DFT results

monoclinic Rb2NaPaSe4 [P2/m]; r²SCAN; r2SCAN gap without the coupling: 1.46 eV
YMoN3 [P21/m]; r²SCAN; theoretical band gap: 1.2 eV
tetragonal MnCoGa2 [I4/mmm]; r²SCAN; elastic constant (C11): 224 GPa; elastic constant (C12): 86.6 GPa; elastic constant (C13): 95.7 GPa; elastic constant (C33): 169 GPa; elastic constant (C44): 84.5 GPa; elastic constant (C66): 90.8 GPa
trigonal CoCu3In6 [P3m1]; r²SCAN; shear modulus: 36.6 GPa; Young's modulus: 96.7 GPa; Poisson ratio: 0.32; density: 8.40 g/cm³; hydrostatic bulk modulus: 89.0 GPa; universal anisotropy index: 0.86
rhombohedral Cs3La3US8 [R-3m]; r²SCAN+rVV10; effective density of valence states at 300 K: 7.1e+19 per cm³; distance to the next valence band of its spin: 0.29 eV; distance to the valence top of the other spin: 1.63 eV
tetragonal CrFe2Pt9 [P4/mmm]; r²SCAN; largest spin moment within a sphere: 3.58 μB
CuZnSnO4 [Imma]; r²SCAN+U; energy above hull: 24 meV/atom; density: 6.41 g/cm³; formation energy with spin-orbit coupling: -1.537 eV/atom
tetragonal UCr4C4 [I4/m]; r²SCAN; largest spin moment within a sphere: 1.46 μB
KEuPSe4 [P21/m]; r²SCAN+rVV10; theoretical least direct gap: 0.16 eV; vs lab value: band gap = 1.88 eV
orthorhombic Ni(NO3)3 [Ima2]; HSE06; theoretical band gap: 0.0 eV
YCuAl3 [I4mm]; r²SCAN; states at the Fermi level: 0.25 per eV per atom
Y2MnGa6 [Fm-3m]; r²SCAN; states at the Fermi level: 0.25 per eV per atom
tetragonal Sr2MgCu4Sn3 [P-4m2]; r²SCAN; absorption of a small sphere in water (400 to 700 nm): 23 μm²/μm³; absorption of a small sphere in water (700 to 1350 nm): 7.0 μm²/μm³
trigonal SrMgHgF6 [P-31c]; r²SCAN; nearest neighbours (Mg–F): 1.99 Å; nearest neighbours (Hg–F): 2.30 Å; nearest neighbours (Sr–F): 2.44 Å
Zr6PdPt [I4/mmm]; r²SCAN; states at Fermi level with spin-orbit coupling: 0.71 per eV per atom
hexagonal Rh5B4 [P6_3/mmc]; r²SCAN; reflectance (450 nm): 44 %; reflectance (550 nm): 44 %; reflectance (633 nm): 50 %; reflectance (650 nm): 50 %